First-principles data

When KLaPdO3 in C2/m, No. 12 (+0.8% biaxial strain in the (010) plane) is calculated with PBE, the V/N is 16.8 Å³ per atom. In the lab, unstrained KLaPdO3 (C2/m) shows a volume of 15.97 Å³/atom (294 K, diffraction).
When TlInAs2 in P4/mmm, No. 123 is calculated with MACE-MPA-0 (machine-learned potential), the V/N is 26.3 Å³ per atom.
When Ti3Nb2N5 in R-3m, No. 166 (at 12 GPa) is calculated with LDA, the near-Fermi-level density of states (DOS, window half-width ≈ 0.2 eV) is 0.391 states/eV per atom.
We ran LDA on AlYO3 in P3m1, No. 156 and found that its CBM effective mass is 0.39 m0.
We ran r²SCAN on Zr2S2SeTe in P3m1, No. 156 and found that its near-Fermi-level density of states (DOS, window half-width ≈ 0.2 eV) is 0.442 states/eV per atom.
When CuAl5S8 thiospinel is calculated with PBE0, the calculated band gap is 3.20 eV.
We ran rVV10 on Ti2Si4C5 in R-3m, No. 166 and found that its V/N is 11.0 Å³ per atom.
When Fe3NiB2 in Fmm2 (+3.38% shear strain between [001] and [100]) is calculated with LDA, the near-Fermi-level density of states (DOS, window half-width ≈ 0.2 eV) is 0.989 states/eV per atom, the near-EF spin polarization is -21.35 % and the max. atomic spin moment ms is 1.753 μB.
We ran LDA on body-centered tetragonal ZnO and found that its V/N is 11.9 Å³ per atom. Experiment gives ZnO (P63mc) a volume of 11.80 Å³/atom (diffraction).
When Ru5Si3 in P63/mcm, No. 193 is calculated with r²SCAN (remark: doubtful: it includes the strain energy of another functional's geometry), the formation energy from the elements is -0.41 eV per atom.
We ran PBEsol on MnTi2PbO6 in R3, No. 146 and found that its V/N is 11.5 Å³ per atom.
When cubic Laves phase Au2Pb is calculated with r²SCAN (remark: doubtful: the k-mesh, or the interpolation on it, may be too coarse), the G_VRH is 20.91 GPa, the Hill Young's modulus EH is 58.48 GPa, the elastic modulus C11 is 120.8 GPa, the elastic modulus C12 is 83.62 GPa and the elastic modulus C44 is 22.60 GPa.
We ran MS2 on Y2InN3 in Immm and found that its calculated direct band gap is 1.749 eV.
We ran r²SCAN+D3(BJ)-ATM on fluorite-type SrCl2 in Fm-3m, No. 225 (+2% biaxial strain in the (001) plane) and found that its calculated band gap is 5.72 eV. Experimentally, unstrained SrCl2 (Fm-3m) has a band gap of 7.5 eV (Cl K and L2).
When NaLa4CoO8 in Cmmm is calculated with PBE+U, the cell length a is 5.509 angstrom, the cell length b is 12.83 angstrom and the c lattice constant is 5.521 angstrom.
We ran MACE-MPA-0 (machine-learned potential) on KH2PO3Te in Cm and found that its formation energy from the elements is -1.50 eV per atom.
When MnSbS3 in R-3, No. 148 is calculated with r²SCAN+rVV10, the calculated band gap is 0.32 eV.
When Mn5In3O14 in P31m is calculated with r²SCAN, the max. atomic spin moment ms is 3.950 μB.
When Li2VTaO6 in R3, No. 146 is calculated with r²SCAN (remark: doubtful: it includes the strain energy of another functional's geometry), the formation energy from the elements is -2.71 eV per atom.
When L12 Au3Ni in Pm-3m, No. 221 is calculated with PBEsol, the mass per unit volume is 17.52 g/cm^3, the mean distance to the closest neighbouring atom is 2.792 angstrom, the cell length a is 3.949 angstrom and the average nearest-neighbor distance at the 12-coordinate Au site is 2.792 angstrom.
When InCu3O2 in P2, No. 3 (+2.4% biaxial strain in the (001) plane) is calculated with PET-MAD-S 1.6 (machine-learned potential), the E_strained − E_unstrained is 2.310 meV per atom and the mean in-plane stress σ∥ (positive = tensile) is 1.018 GPa.
We ran PBE on Ga3P2As in P3m1 and found that its calculated band gap is 0.94 eV.
When CdCoO2 in P4/mmm is calculated with PET-OMat-S (machine-learned potential) (remark: not the ground state), the elastic modulus C44 is 52.46 GPa, the Voigt-Reuss-Hill Poisson ratio ν_VRH is 0.343, the polycrystalline longitudinal sound velocity is 5.467 km s⁻¹, the polycrystalline transverse sound velocity is 2.673 km s⁻¹ and the Debye temperature from elastic constants is 390.2 K.
When LiBiZr2O6 in P4/mmm is calculated with r²SCAN, the CBM effective mass is 0.47 m0.
When cubic BaZrO3 in Pm-3m (+2.4% uniaxial strain along [111]) is calculated with PBEsol, the V/N is 14.9 Å³ per atom. When unstrained BaZrO3 (Pm-3m) is measured, the volume is 14.73 Å³/atom (diffraction).
When NaCl-type ScSe is calculated with r²SCAN+SOC, the V/N is 20.4 Å³ per atom. Experimentally, it has a volume of 20.09 Å³/atom (diffraction).
When Li2VSe2 in P-4m2, No. 115 (no spin) is calculated with PBEsol, the cell length a is 4.029 angstrom, the c lattice constant is 5.999 angstrom, the mass per unit volume is 3.799 g/cm^3 and the mean distance to the closest neighbouring atom is 2.473 angstrom.
We ran PBEsol on Sr2CrReO6 in Fm-3m (+2.4% biaxial strain in the (110) plane) (remark: doubtful) and found that its mass per unit volume is 7.143 g/cm^3, its mean distance to the closest neighbouring atom is 2.081 angstrom, its d_min(Cr–first shell) is 1.913 angstrom, its maximum first-shell Cr–neighbour separation r_max is 1.968 angstrom and its relative change in the (110) interplanar spacing is -2.095 %.
We ran PBEsol on ordered Ga0.6Al0.4N in I-4m2, No. 119 and found that its CBM effective mass is 0.23 m0.
We ran PBEsol on NbMnSi in P-62m, No. 189 (+3% biaxial strain in the (0001) plane) and found that its total magnetic moment per atom is 0.21 μB/atom.
We ran rev-vdW-DF2 on MnI2 in C2/m, No. 12 (+0.8% uniaxial strain along [010]) and found that its total magnetic moment per atom is 0.00 μB/atom.
We ran TPSS on SnGe2O6 in C2, No. 5 (remark: doubtful) and found that its direction-averaged hole mass mh (harmonic mean) is 5.408 m0.